Simulation summary

## skutterudite iridium triantimonide
GGA-PBEsol results
E_form: -0.3 eV/atom
experiment: formation enthalpy -182 kJ/mol (powder, high-temperature direct synthesis calorimetry)

## C15 HfZn2
BLYP results
E_form: -0.1 eV/atom

## gadolinium orthoaluminate perovskite
PBE+D3 results
lattice constant a: 5.321 angstrom
lattice constant b: 7.453 angstrom
unit-cell parameter c: 5.248 angstrom
experiment: a = 5.305, b = 7.449, c = 5.254 Å (295 K, diffraction, on the paper's own axes)

## BPt2 (P6_3/mmc)
HSEsol results
V/N: 12 A^3/atom

## rock-salt LaS (Fm-3m)
GGA-PBEsol results
B_0: 90 GPa
experiment: bulk modulus 83 GPa (fcc)

## α-Na2B4O7 (P-1)
RPBE results
calculated band gap: 4.7 eV

## tantalum(III) chloride (C2/m)
BEEF-vdW, with its ensemble's spread results
E_form: -1.3 eV/atom
experiment: TaCl3 (phase not stated): formation enthalpy -1.415 eV/atom (298 K)

## ZrSnS3 (Pnma)
HSE results
lattice constant a: 9.526 angstrom
lattice constant b: 3.730 angstrom
unit-cell parameter c: 14.273 angstrom
experiment: a = 9.188, b = 3.717, c = 13.839 Å (295 K, diffraction, on the paper's own axes)